First-principles data

orthorhombic CsAg<sub>2</sub>I<sub>3</sub> in Pnma by r2SCAN+rVV10 → constant-volume specific heat (Cv, 298 K) 0.203 J/g·K
crednerite CuMnO<sub>2</sub> by r2SCAN+U → pressure coefficient of the highest-frequency mode 4.9 cm-1/GPa, γ<sub>i</sub> of the highest-frequency mode 0.80, minimum of −∂ln ω<sub>i</sub>/∂ln V over modes with ω<sub>i</sub> ≥ 50 cm-1 -0.31, bulk modulus 112 GPa; vs measured: bulk modulus = 116 GPa (monoclinic distorted delafossite, powder, synchrotron XRD in diamond anvil cell)
rhombohedral ScIr<sub>3</sub>Si<sub>7</sub> in R-3c by DFT (r2SCAN) → lattice vibrational free energy at 50 K 48 meV per atom, lattice vibrational free energy at 100 K 47 meV per atom, lattice vibrational free energy at 200 K 35 meV per atom, lattice vibrational free energy at 298 K 15 meV per atom, lattice vibrational free energy at 600 K -87 meV per atom, lattice vibrational free energy at 1000 K -280 meV per atom
In3GaF6 in Fmmm by HSE06 + spin-orbit coupling → intrinsic thermopower at 900 K with a scattering rate proportional to the density of states -433 μV K⁻¹
PtK<sub>2</sub>Cl<sub>4</sub> in P4/mmm, no. 123 by r2SCAN+rVV10 → rms displacement of K along c at 298 K 0.142 Å, root-mean-square displacement of potassium perpendicular to the c axis at 298 K 0.165 Å, rms displacement of Pt along c at 298 K 0.135 Å, root-mean-square displacement of platinum perpendicular to the c axis at 298 K 0.124 Å, rms displacement of Cl along c at 298 K 0.171 Å, root-mean-square displacement of chlorine perpendicular to the c axis at 298 K 0.136 Å
tetragonal CaTe<sub>2</sub> in I4/mcm, p-type transport by r2SCAN + spin-orbit coupling (remark: The undoped crystal's own electrons and holes change the coefficient by 10 μV/K or more up to 10¹⁸ per cm³ at 300 K, up to 10¹⁹ at 600 K and up to 10²⁰ at 900 K, and the second set's often at heavier doping and lower temperature too. Those values, of which some even have their sign reversed, hang on the gap, and on giving electrons and holes the same relaxation time. r2SCAN usually makes a gap too narrow. HSE06 gives these bands a gap of 0.58 eV) → 900 K Seebeck coefficient when doped to 1e+18 carriers per cubic centimeter -53 μV K⁻¹, 900 K Seebeck coefficient when doped to 1e+19 carriers per cubic centimeter -8 μV K⁻¹, 900 K Seebeck coefficient when doped to 1e+20 carriers per cubic centimeter 129 μV K⁻¹
monoclinic ScWN<sub>3</sub> in P2<sub>1</sub>/m by DFT (r2SCAN) → lattice vibrational free energy at 50 K 77 meV per atom, lattice vibrational free energy at 100 K 76 meV per atom, lattice vibrational free energy at 200 K 68 meV per atom, lattice vibrational free energy at 298 K 54 meV per atom, lattice vibrational free energy at 600 K -25 meV per atom, lattice vibrational free energy at 1000 K -183 meV per atom
Sc2GaN in R-3m by DFT (r2SCAN) → unscreened plasma energy ħω_pl 4.6 eV, Fermi-surface rms of the electron group velocity 0.50 ×10⁶ m/s, Allen–Dynes logarithmically averaged phonon energy 15 meV, coupling-weighted RMS phonon energy 27 meV, EPC constant λ × second moment of the phonon energy ⟨ω²⟩ 380 meV², phonon energy at 50% of the integrated e-ph coupling strength λ 11 meV
tetragonal LaRuSi<sub>3</sub> in I4mm by DFT (r2SCAN) → unscreened plasma energy ħω_pl 4.3 eV, Fermi-surface rms of the electron group velocity 0.57 ×10⁶ m/s, Allen–Dynes logarithmically averaged phonon energy 21 meV, coupling-weighted RMS phonon energy 25 meV, EPC constant λ × second moment of the phonon energy ⟨ω²⟩ 300 meV², phonon energy at 50% of the integrated e-ph coupling strength λ 20 meV
thortveitite (Sc<sub>2</sub>Si<sub>2</sub>O<sub>7</sub>), electron carriers by r2SCAN + spin-orbit coupling → maximum power factor per unit relaxation time (PF/τ) at 300 K 5.6 ×10¹⁰ W/(m K² s), maximum power factor per unit relaxation time (PF/τ) at 600 K 14 ×10¹⁰ W/(m K² s), maximum power factor per unit relaxation time (PF/τ) at 900 K 19 ×10¹⁰ W/(m K² s)
monoclinic MgBe<sub>2</sub>S<sub>3</sub> in Cc, at 300 kelvin by DFT (r2SCAN) → frequency at 50% cumulative lattice thermal conductivity for 100 nm grains 115 cm⁻¹, frequency at 90% cumulative lattice thermal conductivity for 100 nm grains 261 cm⁻¹
ZrTiAs in I4/mmm by DFT (r2SCAN) → ħω_p,a 4.1 eV, c-axis plasma frequency 2.0 eV